According to r²SCAN, the (211) face of CsCl-type FeCo has a vacuum work function of 4.1 eV.
According to r²SCAN, the (100) surface of Ga4Sb3As (P-43m) has an adsorption energy of intact CH4 (r²SCAN) of -0.10 eV.
According to r²SCAN, YZrNi2 (P21/m, monoclinic) has an average volume per atom of 18 Å³/atom.
According to HSE06, Li2ZrTeO6 (R3, rhombohedral) has a computed lowest direct bandgap of 5.21 eV and a computed E_g^SOC of 4.87 eV. As measured, it has a band gap of 4.06 eV.